DFT results

PET-MAD-S 1.6 (machine-learned potential) gives gallium niobate (C2/m) a mean κ_lat (T = 300 K) of 7.776 W m-1 K-1 and a lattice thermal conductivity (κxx + κyy + κzz)/3 at 300 K with one isotope per element of 7.788 W m-1 K-1.
PET-OMat-S (machine-learned potential) predicts that AlInN₂ (R3m) (biaxial ε∥ = -1.6%, (101̄0) plane) has a mean κ_lat (T = 300 K) of 79.68 W m-1 K-1, a κph(300 K) perpendicular to the c axis of 86.82 W m-1 K-1, a κL,c(300 K) of 65.40 W m-1 K-1 and a lattice thermal conductivity (κxx + κyy + κzz)/3 at 300 K with one isotope per element of 80.64 W m-1 K-1.
PET-OMat-S (machine-learned potential) predicts that zinc-blende cadmium oxide (under 6 GPa pressure) has a mean κ_lat (T = 300 K) of 11.43 W m-1 K-1 and a lattice thermal conductivity (κxx + κyy + κzz)/3 at 300 K with one isotope per element of 11.82 W m-1 K-1.
PET-OMat-S (machine-learned potential) gives CuAu-ordered AlGaAs₂ (P4̄m2) (biaxial ε∥ = -1.5%, (100) plane) a mean κ_lat (T = 300 K) of 35.57 W m-1 K-1, a κph(300 K) perpendicular to the c axis of 36.57 W m-1 K-1, a κL,c(300 K) of 33.58 W m-1 K-1 and a lattice thermal conductivity (κxx + κyy + κzz)/3 at 300 K with one isotope per element of 36.07 W m-1 K-1. Measurements on unstrained Al0.5Ga0.5As (alloy, F-43m) find a thermal conductivity of 11 W/(m K) (alloy).
PET-MAD-S 1.6 (machine-learned potential) predicts that ScAl3N4 (P3m1) (+0.5% biaxial strain in the (0001) plane) has a mean κ_lat (T = 300 K) of 84.76 W m-1 K-1, a κph(300 K) perpendicular to the c axis of 106.8 W m-1 K-1, a κL,c(300 K) of 40.60 W m-1 K-1 and a lattice thermal conductivity (κxx + κyy + κzz)/3 at 300 K with one isotope per element of 84.82 W m-1 K-1.
PET-MAD-S 1.6+D3(BJ) (machine-learned potential) predicts that layered LiCoO2 (R-3m) has a mean κ_lat (T = 300 K) of 26.20 W m-1 K-1, a κph(300 K) perpendicular to the c axis of 35.68 W m-1 K-1, a κL,c(300 K) of 7.248 W m-1 K-1 and a lattice thermal conductivity (κxx + κyy + κzz)/3 at 300 K with one isotope per element of 26.67 W m-1 K-1. In the lab, it shows a thermal conductivity of 4 W/(m K) (polycrystal, 280 K, steady-state).
PET-OMAD-S (machine-learned potential) gives MgCd2S3 (P3m1) (+3.6% biaxial strain in the (0001) plane) a mean κ_lat (T = 300 K) of 10.39 W m-1 K-1, a κph(300 K) perpendicular to the c axis of 11.93 W m-1 K-1, a κL,c(300 K) of 7.301 W m-1 K-1 and a lattice thermal conductivity (κxx + κyy + κzz)/3 at 300 K with one isotope per element of 10.70 W m-1 K-1.
DFT-PBEsol predicts that CuAu-ordered GaAlN₂ (1/1 superlattice) has a mean κ_lat (T = 300 K) of 135.7 W m-1 K-1, a κph(300 K) perpendicular to the c axis of 150.7 W m-1 K-1 and a lattice thermal conductivity (κxx + κyy + κzz)/3 at 300 K with one isotope per element of 144.9 W m-1 K-1.
PET-OMat-S (machine-learned potential) gives anhydrite (calcium sulfate) (uniaxial [100] strain of -0.8%) a mean κ_lat (T = 300 K) of 4.714 W m-1 K-1 and a lattice thermal conductivity (κxx + κyy + κzz)/3 at 300 K with one isotope per element of 4.748 W m-1 K-1. Measurements on CaSO4 (anhydrite, Cmcm) find a thermal conductivity of 5.61 W/(m K) (polycrystal, 293 K, natural aggregate, density 2.91 g/cm3, mean of 3).
PET-OMAD-S (machine-learned potential) gives Al₅P₄Sb (R3m) (biaxial ε∥ = +0.5%, (0001) plane) a mean κ_lat (T = 300 K) of 24.96 W m-1 K-1, a κph(300 K) perpendicular to the c axis of 32.05 W m-1 K-1 and a lattice thermal conductivity (κxx + κyy + κzz)/3 at 300 K with one isotope per element of 25.10 W m-1 K-1.
PET-OMat-S (machine-learned potential) gives SrCaTe2 (P4/mmm) a mean κ_lat (T = 300 K) of 5.481 W m-1 K-1, a κph(300 K) perpendicular to the c axis of 5.566 W m-1 K-1, a κL,c(300 K) of 5.311 W m-1 K-1 and a lattice thermal conductivity (κxx + κyy + κzz)/3 at 300 K with one isotope per element of 5.572 W m-1 K-1.
PET-OMAD-S+D3(BJ) (machine-learned potential) gives t-zirconia a mean κ_lat (T = 300 K) of 7.030 W m-1 K-1, a κph(300 K) perpendicular to the c axis of 7.589 W m-1 K-1, a κL,c(300 K) of 5.912 W m-1 K-1 and a lattice thermal conductivity (κxx + κyy + κzz)/3 at 300 K with one isotope per element of 7.066 W m-1 K-1. Experimentally, ZrO2 (P42/nmc) has a thermal conductivity of 3 W/(m K) (tetragonal, ceramic, yttria-stabilised (Y-TZP)) and a thermal conductivity of 3 W/(m K) (tetragonal (Y-TZP), ceramic, yttria-stabilised).
PET-OMat-S+D3(BJ) (machine-learned potential) gives bismuth selenide (R3̄c) a mean κ_lat (T = 300 K) of 0.905 W m-1 K-1, a κph(300 K) perpendicular to the c axis of 0.891 W m-1 K-1, a κL,c(300 K) of 0.934 W m-1 K-1 and a lattice thermal conductivity (κxx + κyy + κzz)/3 at 300 K with one isotope per element of 0.908 W m-1 K-1. Measurements on Bi2Se3 (R-3m) find a thermal conductivity of 2.4 W/(m K) (298 K), a thermal conductivity of 1.74 W/(m K) (in the basal plane, 300 K, less the electrons' part, lattice part) and a thermal conductivity of 1.8 W/(m K) (300 K, less the electrons' part).
DFT (r2SCAN) predicts that ZnMg₃O₄ (P4̄3m) has a mean κ_lat (T = 300 K) of 42.26 W m-1 K-1 and a lattice thermal conductivity (κxx + κyy + κzz)/3 at 300 K with one isotope per element of 45.96 W m-1 K-1.
PET-OMat-S (machine-learned potential) predicts that Li₃SbSe₄ (P4̄3m) has a mean κ_lat (T = 300 K) of 2.229 W m-1 K-1 and a lattice thermal conductivity (κxx + κyy + κzz)/3 at 300 K with one isotope per element of 2.260 W m-1 K-1.
DFT (r2SCAN) gives Mg₆CaBa₂Sb₆ (P3̄1m) a mean κ_lat (T = 300 K) of 3.452 W m-1 K-1, a κph(300 K) perpendicular to the c axis of 3.555 W m-1 K-1, a κL,c(300 K) of 3.248 W m-1 K-1 and a lattice thermal conductivity (κxx + κyy + κzz)/3 at 300 K with one isotope per element of 3.489 W m-1 K-1.
DFT-PBEsol predicts that fluorite calcium fluoride has a mean κ_lat (T = 300 K) of 8.794 W m-1 K-1 and a lattice thermal conductivity (κxx + κyy + κzz)/3 at 300 K with one isotope per element of 8.833 W m-1 K-1. Measurements on CaF2 (Fm-3m) find a thermal conductivity of 9.7 W/(m K) (fluorite, 300 K).
PET-OMAD-S+D3(BJ) (machine-learned potential) predicts that RbLiZnS2 (I-4m2) has a mean κ_lat (T = 300 K) of 3.555 W m-1 K-1, a κph(300 K) perpendicular to the c axis of 4.293 W m-1 K-1, a κL,c(300 K) of 2.079 W m-1 K-1 and a lattice thermal conductivity (κxx + κyy + κzz)/3 at 300 K with one isotope per element of 3.646 W m-1 K-1.
PET-OMAD-S (machine-learned potential) predicts that SnAg₂MgTe₄ (I4̄2m) has a mean κ_lat (T = 300 K) of 1.283 W m-1 K-1, a κph(300 K) perpendicular to the c axis of 1.344 W m-1 K-1, a κL,c(300 K) of 1.161 W m-1 K-1 and a lattice thermal conductivity (κxx + κyy + κzz)/3 at 300 K with one isotope per element of 1.292 W m-1 K-1.
PET-MAD-S 1.6+D3(BJ) (machine-learned potential) predicts that ZnMgO₂ (R3m) has a mean κ_lat (T = 300 K) of 46.44 W m-1 K-1, a κph(300 K) perpendicular to the c axis of 52.55 W m-1 K-1, a κL,c(300 K) of 34.22 W m-1 K-1 and a lattice thermal conductivity (κxx + κyy + κzz)/3 at 300 K with one isotope per element of 50.81 W m-1 K-1.
PET-OMAD-S (machine-learned potential) predicts that AlB4N5 (R3m) (at 15 GPa) has a mean κ_lat (T = 300 K) of 206.8 W m-1 K-1, a κph(300 K) perpendicular to the c axis of 275.6 W m-1 K-1 and a lattice thermal conductivity (κxx + κyy + κzz)/3 at 300 K with one isotope per element of 249.3 W m-1 K-1.
PET-OMat-S+D3(BJ) (machine-learned potential) gives B3N2As (I-4m2) (at 5 GPa) a mean κ_lat (T = 300 K) of 105.5 W m-1 K-1, a κph(300 K) perpendicular to the c axis of 129.5 W m-1 K-1 and a lattice thermal conductivity (κxx + κyy + κzz)/3 at 300 K with one isotope per element of 110.9 W m-1 K-1.
DFT-PBEsol predicts that TiCu₄Se₄ (I4̄2m) (remark: doubtful) has a mean κ_lat (T = 300 K) of 3.857 W m-1 K-1, a κL,c(300 K) of 3.414 W m-1 K-1 and a lattice thermal conductivity (κxx + κyy + κzz)/3 at 300 K with one isotope per element of 3.878 W m-1 K-1.
PET-OMAD-S (machine-learned potential) predicts that AlIn₃As₄ (R3m) has a mean κ_lat (T = 300 K) of 13.55 W m-1 K-1, a κph(300 K) perpendicular to the c axis of 15.44 W m-1 K-1 and a lattice thermal conductivity (κxx + κyy + κzz)/3 at 300 K with one isotope per element of 13.56 W m-1 K-1.
PET-MAD-S 1.6+D3(BJ) (machine-learned potential) gives CuBS₂ (I4̄2d) a mean κ_lat (T = 300 K) of 11.28 W m-1 K-1, a κph(300 K) perpendicular to the c axis of 10.64 W m-1 K-1, a κL,c(300 K) of 12.55 W m-1 K-1 and a lattice thermal conductivity (κxx + κyy + κzz)/3 at 300 K with one isotope per element of 11.45 W m-1 K-1.
PET-MAD-S 1.6+D3(BJ) (machine-learned potential) predicts that strontium indate (Fd3̄m) has a mean κ_lat (T = 300 K) of 9.493 W m-1 K-1 and a lattice thermal conductivity (κxx + κyy + κzz)/3 at 300 K with one isotope per element of 9.507 W m-1 K-1.
DFT (r2SCAN) gives ZnBeSeTe (Pmm2) (uniaxial [001] strain of +3.6%) a mean κ_lat (T = 300 K) of 16.38 W m-1 K-1 and a lattice thermal conductivity (κxx + κyy + κzz)/3 at 300 K with one isotope per element of 17.57 W m-1 K-1.
PET-OMAD-S (machine-learned potential) predicts that zirconium(IV) nitride (R3̄m) has a mean κ_lat (T = 300 K) of 7.610 W m-1 K-1, a κph(300 K) perpendicular to the c axis of 8.426 W m-1 K-1, a κL,c(300 K) of 5.978 W m-1 K-1 and a lattice thermal conductivity (κxx + κyy + κzz)/3 at 300 K with one isotope per element of 7.708 W m-1 K-1.
PET-OMat-S (machine-learned potential) predicts that SnIn₂ZnAs₄ (I4̄2m) has a mean κ_lat (T = 300 K) of 12.39 W m-1 K-1, a κph(300 K) perpendicular to the c axis of 12.23 W m-1 K-1, a κL,c(300 K) of 12.70 W m-1 K-1 and a lattice thermal conductivity (κxx + κyy + κzz)/3 at 300 K with one isotope per element of 12.51 W m-1 K-1.
DFT (r2SCAN) predicts that Zn₂NaRbSb₂ (P3̄m1) has a mean κ_lat (T = 300 K) of 1.937 W m-1 K-1, a κph(300 K) perpendicular to the c axis of 2.641 W m-1 K-1, a κL,c(300 K) of 0.530 W m-1 K-1 and a lattice thermal conductivity (κxx + κyy + κzz)/3 at 300 K with one isotope per element of 1.959 W m-1 K-1.
DFT (r2SCAN) gives gallium antimonide a mean κ_lat (T = 300 K) of 38.74 W m-1 K-1 and a lattice thermal conductivity (κxx + κyy + κzz)/3 at 300 K with one isotope per element of 39.77 W m-1 K-1. Experiment gives it a thermal conductivity of 33 W/(m K) (zincblende, 298 K).
PET-OMat-S (machine-learned potential) predicts that Al₃GaN₄ (P3m1) (under 20 GPa pressure) has a mean κ_lat (T = 300 K) of 184.4 W m-1 K-1, a κph(300 K) perpendicular to the c axis of 228.2 W m-1 K-1, a κL,c(300 K) of 96.84 W m-1 K-1 and a lattice thermal conductivity (κxx + κyy + κzz)/3 at 300 K with one isotope per element of 194.0 W m-1 K-1.